WIrCo2 [Cmcm]
functional: r²SCAN-L
net magnetization: 0.27 μB/atom

BaZrNi2Sb2 [R3m, no. 160]
functional: SevenNet-0 (machine-learned potential)
shear modulus (VRH average): 21.92 GPa
Hill Young's modulus E_H: 58.37 GPa
elastic stiffness coefficient c11: 97.89 GPa
elastic stiffness coefficient c12: 47.99 GPa
elastic stiffness coefficient c13: 39.81 GPa
elastic stiffness coefficient c33: 75.24 GPa

TiCoNi2 [P4/mmm]
functional: mBEEF
net magnetization: 0.21 μB/atom

K2TlPO4 [Imm2, no. 44]
functional: HLE17
calculated bandgap energy: 4.91 eV

Cu2UF6 [P321, no. 150]
functional: HISS
maximum local spin moment: 1.694 μ_B

HfN [P63/mmc], started as NiAs type
functional: r²SCAN
calculated bandgap energy: 0.00 eV
measured: HfN (Fm-3m): band gap = 0 eV (a metal, no gap)

K2Mg2SbBi [I-4m2, no. 119]
functional: optPBE-vdW
remark: doubtful: it includes the strain energy of another functional's geometry
ΔE relative to the P4mm configuration: -0.319 meV atom⁻¹

AlGaS2Se [Cmc2_1, no. 36], +0.8% (010) biaxial strain
functional: GLLB-SC
calculated bandgap energy: 3.85 eV

ordered Pb2SnS1.5Te1.5 [P3m1, no. 156]
functional: TASK
remark: doubtful
electron effective mass: 0.18 m₀

Sr3Bi2O8 [R-3m]
functional: r²SCAN
electron effective mass: 0.33 m₀

In2ScBN4 [R3m, no. 160], in the In2AlBN4 lattice
functional: GGA-PBEsol
calculated bandgap energy: 1.06 eV

LaPtSn2Si [I4mm], on the lattice of LaPtGe2Si
functional: PET-OMat-S (machine-learned potential)
elastic stiffness coefficient c44: 57.66 GPa
Voigt-Reuss-Hill Poisson ratio ν_VRH: 0.369
polycrystalline longitudinal elastic wave velocity v_l: 4.921 km/s
transverse sound velocity v_t of the polycrystalline aggregate: 2.239 km/s
Θ_D (elastic): 277.7 K